First-principles data

## AuCu3-type YSn₃
r2SCAN meta-GGA results
c44: 28.74 GPa
VRH Poisson's ratio: 0.370
isotropic aggregate VP: 3.496 km/s
shear sound speed (polycrystalline): 1.586 km/s
Debye temperature derived from elastic moduli: 179.9 K
expt.: Debye temperature = 210 K (calorimetric)

## rhombohedral ZnSiO₃ (zinc metasilicate) (space group R3c)
DFT (PBEsol) results
c44: 127.7 GPa
VRH Poisson's ratio: 0.255
isotropic aggregate VP: 8.932 km/s
shear sound speed (polycrystalline): 5.120 km/s
Debye temperature derived from elastic moduli: 831.8 K

## CaCu4P2 (space group R-3m)
PET-MAD-S 1.6 (machine-learned potential) results
c44: 26.75 GPa
VRH Poisson's ratio: 0.351
isotropic aggregate VP: 4.827 km/s
shear sound speed (polycrystalline): 2.311 km/s
Debye temperature derived from elastic moduli: 315.7 K

## cubic ZrRuCoAl (space group F-43m)
DFT (PBEsol) results
c44: 94.61 GPa
VRH Poisson's ratio: 0.285
isotropic aggregate VP: 6.356 km/s
shear sound speed (polycrystalline): 3.486 km/s
Debye temperature derived from elastic moduli: 476.6 K

## tetragonal SnHgSe₂ (space group P4/mmm)
PET-OMAD-S (machine-learned potential) results
c44: 13.53 GPa
VRH Poisson's ratio: 0.357
isotropic aggregate VP: 3.317 km/s
shear sound speed (polycrystalline): 1.563 km/s
Debye temperature derived from elastic moduli: 181.2 K

## ZnIn2GeO6 (space group R3)
MACE-MPA-0+D3(BJ) (machine-learned potential) results
c44: 50.34 GPa
VRH Poisson's ratio: 0.314
isotropic aggregate VP: 5.735 km/s
shear sound speed (polycrystalline): 2.989 km/s
Debye temperature derived from elastic moduli: 442.1 K

## tetragonal Mn₄Co₃Ni (space group I4/mmm)
MACE-MPA-0 (machine-learned potential) results
c44: 136.1 GPa
VRH Poisson's ratio: 0.271
isotropic aggregate VP: 6.153 km/s
shear sound speed (polycrystalline): 3.449 km/s
Debye temperature derived from elastic moduli: 497.9 K

## CsNa2Bi (space group R3m)
SevenNet-0 (machine-learned potential) results
c44: 4.83 GPa
VRH Poisson's ratio: 0.256
isotropic aggregate VP: 2.220 km/s
shear sound speed (polycrystalline): 1.271 km/s
Debye temperature derived from elastic moduli: 117.8 K